Calculated properties

We ran DFT (PBEsol) on Sc2ZnSnO6 (space group P-6m2) (at 4 GPa) and found that its cell volume per atom is 11.7 A^3/atom.
When Nb₅N₆ (space group P6₃/mcm) (uniaxial ε_[112̄0] = +3.6%, ε_⊥ = 0) is calculated with PET-OMAD-S (machine-learned potential), the E_strain is 19.01 meV atom⁻¹ and the uniaxial tensile stress (negative in compression) is 15.12 GPa.
We ran PBE+D3(BJ) on Se₃Cl₂ (space group P2₁/c) and found that its cell volume per atom is 25.8 A^3/atom.
We ran PBE+U on LaMn₅Co₂O₁₂ (space group C2/m) and found that its cell volume per atom is 10.6 A^3/atom.
We ran PET-OMat-S (machine-learned potential) on ordered In₀.₅Ga₀.₅S₀.₅Te₀.₅ (space group Fmmm) (under an applied pressure of 1 GPa) and found that its cell volume per atom is 27.1 A^3/atom.
When In₂AlP₂As (space group P3m1) is calculated with DFT (PBE), the elastic tensor component C33 is 121.8 GPa and the elastic tensor component C44 is 28.19 GPa.
When CaTa2O6 (space group P42/mnm) is calculated with DFT (PBE), the hole effective mass m_h* harmonically averaged over directions is 2.365 mₑ.
We ran DFT (PBE) on ScBiO₃ (space group Cm) and found that its d_avg (Bi site to first-shell neighbours) is 2.372 angstrom.
We ran DFT (PBEsol) on a freestanding sheet of GeSe (uniaxially strained by +1.6% along a shortest lattice vector) and found that its VBM depth below vacuum is 4.41 eV.
When Sr₂CuCrF₁₀ (space group P1̄) is calculated with PBE+U, the E_f is -3.19 eV per atom.
When MgSn₃ (space group P6₃/mmc) is calculated with DFT (r2SCAN) (remark: doubtful: the k-mesh, or the interpolation on it, may be too coarse), the DOS within ~0.2 eV of E_F is 0.515 states/eV per atom.
When Te₂SiO₆ (space group P2₁/c) is calculated with HSE06@PBE, the calculated VBM–CBM gap is 4.96 eV.
When Tl₂CdGeTe₄ (space group I4̄2m) (uniaxial ε_[001] = +2%, ε_⊥ = 0) is calculated with DFT (PBE), the lowest ω_opt(Γ) (< 0 if imaginary) is 18.44 cm-1.
We ran revTPSS on In2PAs (space group P-4m2) (remark: doubtful: the gap is so narrow that the bands may be inverted) and found that its average electron effective mass is 0.02 mₑ.
We ran DFT (PBEsol) on CrTaNbC3 (space group Amm2) (no spin) and found that its cell volume per atom is 10.2 A^3/atom.
We ran SevenNet-0 (machine-learned potential) on ordered CuIn₀.₅Al₀.₅O₂ (space group C2/m) (biaxial ε_∥ = -1%, (001) plane) (remark: without LO-TO splitting) and found that its highest optical phonon frequency at Γ is 685 cm-1.
We ran DFT (r2SCAN) on cubic MnTi₂O₄ and found that its maximum spin magnetic moment on a single atom is 4.390 Bohr magnetons.
When HfMo2N3 (space group P63/mmc) is calculated with SevenNet-l3i5 (machine-learned potential) (remark: without LO-TO splitting), the highest optical phonon frequency at Γ is 597 cm-1.
We ran MACE-MPA-0 (machine-learned potential) on Al₃N₂P (space group P3m1) and found that its arithmetic mean of the Voigt and Reuss shear moduli is 65.41 GPa, its E_VRH is 169.9 GPa, its elastic tensor component C11 is 218.5 GPa, its elastic tensor component C12 is 86.99 GPa, its elastic tensor component C13 is 91.64 GPa and its elastic tensor component C33 is 302.6 GPa.
We ran DFT (PBE) on a freestanding sheet of MoO₂Br₂ (remark: doubtful) and found that its maximum distance from Mo to its first-shell neighbors is 1.754 angstrom.
When LaAg₂ (space group Imma) (biaxial ε_∥ = +1%, (010) plane) is calculated with DFT (PBEsol), the DOS within ~0.2 eV of E_F is 0.848 states/eV per atom, the E_strain is 1.415 meV atom⁻¹ and the average in-plane normal stress (+ tensile, − compressive) is 0.974 GPa.
We ran PET-OMat-S (machine-learned potential) on Ti₂AlC MAX phase (under an applied pressure of 3 GPa) (remark: without LO-TO splitting) and found that its highest optical phonon frequency at Γ is 663 cm-1.
When ordered Ge₀.₅Si₀.₅ZrO₄ (space group I4̄) is calculated with DFT (PBEsol), the ρ_calc is 5.630 g/cc, the mean nearest-neighbour (NN) spacing is 1.790 angstrom, the cell length a is 4.805 angstrom, the c lattice constant is 10.51 angstrom and the average of the 4 shortest interatomic distances from the Ge site is 1.772 angstrom.
When SrAsFeCrO₆ (space group R3) is calculated with DFT (PBE), the E_f is -1.79 eV per atom.
When a freestanding sheet of WSSe (-1% equibiaxial in-plane strain) is calculated with DFT (PBEsol), the average electron effective mass is 0.60 mₑ.
We ran MACE-MPA-0 (machine-learned potential) on MgLiP (space group Pnma) and found that its bulk modulus B_0 is 57 GPa.
We ran DFT (PBEsol) on Zr₂NbN₃ (space group I4/mmm) (+1% uniaxial deformation along [001]) and found that its calculated VBM–CBM gap is 0.00 eV.
When mohite (Cu₂SnS₃) (-2.4% uniaxial deformation along [010]) is calculated with DFT (r2SCAN), the cell volume per atom is 19.8 A^3/atom. In experiments on unstrained Cu2SnS3 (Cc), the volume is 20.11 Å³/atom (diffraction).
We ran DFT (r2SCAN) on Ti₂CN (space group P4/mmm) and found that its DOS within ~0.2 eV of E_F is 0.305 states/eV per atom and its mean Fermi speed is 6.240 10⁵ m/s.
We ran rev-vdW-DF2 on ordered ReSe₁.₂₅S₀.₇₅ (space group Cm) and found that its DOS within ~0.4 eV of E_F is 0.454 states/eV per atom.
When CoPd₃Ni₂ (space group Amm2) is calculated with DFT (LDA) (remark: doubtful: it includes the strain energy of another functional's geometry), the E_f is 0.11 eV per atom.
We ran DFT (r2SCAN) on SnSiO4 (space group Cmmm) (-0.5% uniaxial strain along [100]) and found that its cell volume per atom is 9.8 A^3/atom.